First-principles data

Compound, Space group, Case, Method, Average volume per atom [Å3/atom], expt.
TiSeS, #11, -, r²SCAN+rVV10, 20.8, -
Pd4In3Ge, R3, -, DFT-PBEsol, 16.9, -
Mg25Al2O28, #12, -, HSEsol, 9.1, -
GeAs2Te4, #186, -, rev-vdW-DF2, 28.2, -
Fe3Ga2, #139, -, DFT (r2SCAN), 12.7, -
PbV2O7, Pa-3, -, DFT (r2SCAN), 18.0, -
GaCr2VO6, #15, -, hybrid DFT (HSE06), 9.8, -
SnO2, P321, -, DFT (r2SCAN), 11.9, SnO2 (P42/mnm): volume 11.92 Å³/atom (diffraction)
NaLi2Sr8Cu2Si4I2Cl3, #166, -, r²SCAN+rVV10, 27.2, -
Sr4Ru2TaWO12, #2, -, DFT (r2SCAN), 12.5, -
AgBi12Ga11O48, C2/m, no spin, hybrid DFT (HSE06), 11.7, -
Cr3C6Te4, P-3m1, -, DFT (r2SCAN), 19.6, -